Calculated properties

Crystal; Space group; System; measured; Method; Calculated bandgap [eV]
Li₉NSe₃; Pm-3m, cubic; with the lattice vectors of Li₉NS₃; -; DFT (LDA); 2.32
SrZn2Cl6; C2/m; -; -; DFT-HSE06; 5.91
Sc3YAlN5; I4mm; -; -; SCAN; 0.49
ordered Zn₀.₅Cd₀.₅S; P-4m2, tetragonal; -; -; WC; 1.27
KNaZn₂As₂; P-3m1, trigonal; with the lattice vectors of KNaZn₂P₂; -; DFT-HSE06; 1.51
Sc₄S₄TeSe; Imm2, orthorhombic; -; -; DFT-HSE06; 2.53
half-Heusler TaIrGe; -; (110) plane strained biaxially by +2%; unstrained TaIrGe (cubic half-Heusler (LiAlSi-type), F-43m): band gap 1.64 eV (ceramic, 300 K, UV-vis diffuse reflectance); DFT-HSE06; 1.55
YNi; Cmcm, orthorhombic; -; -; MS-B86bl; 0.00